First-principles data

1. Hf4Zr2C3N3 in No. 25, neutral N vacancy (V_N) (site 2 of 3), supercell size: 24 atoms, reference: pure elements: hybrid DFT (HSE06) (remark: doubtful: it includes the strain energy of another functional's geometry) formation enthalpy 3.29 eV
2. M-fergusonite SmNbO4: MVS calculated band gap 1.04 eV; vs observed: band gap = 4.95 eV (monoclinic fergusonite, powder, UV-vis diffuse reflectance)
3. ordered Ga0.5Al1.5NP in No. 156, Zn dopant on a Ga site (Zn_Ga), on 1 of 4 sublattice sites: r2SCAN+D3(BJ) substitution energy 0.28 eV
4. CdHg2SeTe2(010) surface in No. 36, 7.8 Å thick layer: HSE12s calculated Eg^dir 1.589 eV
5. CuO in No. 131, F dopant on an O site (F_O), F doping level: 12.5%: DFT (LDA) electronic density of states near the Fermi level (within about 0.4 eV) 0.597 states/eV per atom
6. WMoRu5Ag in No. 38: DFT-PBEsol mean atomic volume 14.1 Å³ per atom
7. RbKNaSb(10-10) surface in No. 164, 14.6 Å thick layer: DFT (r2SCAN) surface energy per unit area 0.51 J m-2
8. Ga2Te5 in No. 87: hybrid DFT (HSE06) length of lattice vector a 8.124 Å, cell length c 6.921 Å; vs observed: a = 7.913, c = 6.848 Å (tetragonal)
9. orthorhombic BaSi2 in No. 62: AM05 calculated largest spacing between adjacent energy levels near the Fermi level 0.799 eV, calculated energy gap between occupied and unoccupied states 0.799 eV; vs observed: band gap = 1.24 eV (diffuse reflectance)
10. YInO3 in P63cm, As substituting for In, 1 in 6: DFT-PBEsol substitution energy 1.94 eV
11. ordered Cd0.8Zn0.2S0.8Te0.2(100) surface in No. 119, 8.3 Å thick layer: DFT-PBEsol calculated band gap 0.98 eV
12. ordered Mg0.2Cd0.8S0.4Te0.6(11-20) surface in No. 160, 6.6 Å thick layer: DFT (r2SCAN) average distance from each atom to its closest neighbor 2.590 Å, z_max − z_min of the slab's atomic positions 5.124 Å, shortest interatomic distance d_min 2.364 Å